Simulation summary

ZrS2 (space group R-3m, #166), under biaxial strain of -0.5% in the (0001) plane
functional: HSE06+D3(BJ)
frequency of the lowest Γ-point optical mode (negative values denote imaginary frequencies): 26.41 cm^-1

In4Ba6AsP7 (space group P1, #1)
functional: PBEsol
v_L (polycrystal): 3.869 km s⁻¹
shear sound speed (polycrystalline): 2.133 km s⁻¹
Θ_D (elastic): 229.1 K

Fr3CsPt2H4 (space group Amm2), +3% biaxial strain in the (100) plane
functional: r²SCAN
total energy per atom referenced to zero strain: 4.547 meV per atom
mean biaxial stress (tension positive): 0.811 GPa

V2O5 (space group Cc, #9)
functional: HSE06
mean atomic volume: 17.7 Å3/atom
measured: V2O5 (Pmmn): volume 12.65 Å³/atom (diffraction)

HfIn2N3 (space group P-3m1, #164)
functional: r²SCAN
density: 9.890 g cm⁻³
⟨d_NN⟩: 2.296 Å
length of lattice vector a: 3.254 Å
c-axis length: 8.244 Å
avg. NN distance at the In site (6 neighbors): 2.355 Å

PbCs2Cl5Br (space group I4mm, #107)
functional: r²SCAN
theoretical lowest direct bandgap: 1.367 eV

In2MoNaF6 (space group Fm-3m, #225)
functional: PBEsol
frequency of the lowest Γ-point optical mode (negative values denote imaginary frequencies): -63.18 cm^-1

BiTi2 (space group I4/mmm, #139), +3% biaxial strain parallel to (100), zero out-of-plane strain
functional: TPSS
N(E) within ~0.2 eV of E_F: 1.251 states/eV per atom

Ca2AlNbO6 (space group Fm-3m)
functional: r²SCAN+D3(BJ)-ATM
average electronic part of the relative permittivity: 4.248
n_∞ (orientational average): 2.061
birefringence (n_e − n_o): 0.000

YSrSi4 (space group I-4m2, #119), keeping the SrYAl4 lattice
functional: optB88-vdW
theoretical E_gap: 0.00 eV

W2TaN3 (space group R32, #155)
functional: PBEsol
remark: without LO-TO splitting
highest-frequency Γ mode without LO–TO splitting: 560 cm^-1

AuNbTiTa (space group P4mm, #99), keeping the HfTiNbAu lattice
functional: rSCAN
N(E) within ~0.2 eV of E_F: 0.917 states/eV per atom
⟨v_F⟩: 3.533 10⁵ m/s

ordered In0.25Ga0.75P (space group Pm, #6), under 6 GPa pressure
functional: GFN1-xTB (tight binding)
remark: without LO-TO splitting
highest-frequency Γ mode without LO–TO splitting: 396 cm^-1

InBiLaS4Cl (space group Cm, #8)
functional: MACE-MPA-0+D3(BJ) (machine-learned potential)
compression modulus: 56 GPa

Cu2FeSr3O6 (space group C2/m, #12)
functional: LDA+SOC
N(E) within ~0.4 eV of E_F: 0.231 states/eV per atom
max. atomic spin moment m_s: 2.553 μB
largest absolute orbital contribution to an atom's magnetic moment: 0.071 μB

cubic perovskite ZrBaO3
functional: HSE12
mean atomic volume: 14.7 Å3/atom
measured: volume 14.73 Å³/atom (diffraction)

cubic ReO3, +0.5% axial strain in the [111] direction
functional: MACE-MPA-0 (machine-learned potential)
mean atomic volume: 13.6 Å3/atom
measured: unstrained ReO3 (Pm-3m): volume 13.02 Å³/atom (diffraction)

Hf2AuAg3 (space group P4mm)
functional: r²SCAN
density: 13.22 g cm⁻³
⟨d_NN⟩: 2.873 Å
length of lattice vector a: 3.524 Å
c-axis length: 8.871 Å
avg. NN distance at the Hf site (10 neighbors): 2.916 Å

Zn3Hg2S2Te3 (space group R3m, #160), +1% biaxial strain parallel to (10-10), zero out-of-plane strain
functional: r²SCAN
⟨d_NN⟩: 2.519 Å
minimum first-shell distance around Te: 2.640 Å
distance from tellurium to the furthest atom in its first coordination sphere: 2.827 Å

Au4Ca4AsP3 (space group Imm2, #44)
functional: r²SCAN
formation enthalpy: -1.01 eV/atom

CsCl-type RuSi, -3.6% axial strain in the [111] direction
functional: HSE06
remark: without LO-TO splitting
highest-frequency Γ mode without LO–TO splitting: 329 cm^-1

ordered In0.25Ga0.75Sb (space group P3m1, #156)
functional: PET-MAD-S 1.6 (machine-learned potential)
stiffness matrix element C44: 21.93 GPa
Poisson's ratio ν_H in the Hill approximation: 0.256
H_V (empirical estimate): 4.080 GPa
v_L (polycrystal): 3.857 km s⁻¹
shear sound speed (polycrystalline): 2.210 km s⁻¹
Θ_D (elastic): 234.1 K

SnTlAlHgBr4 (space group Cm, #8)
functional: PET-MAD-S 1.6 (machine-learned potential)
remark: doubtful: it relaxed to a cell whose proportions differ from the given one's by over 8%
formation enthalpy: -0.69 eV/atom

ZnAg2SiSe2S2 (space group Pc, #7)
functional: PBEsol
formation enthalpy: -0.42 eV/atom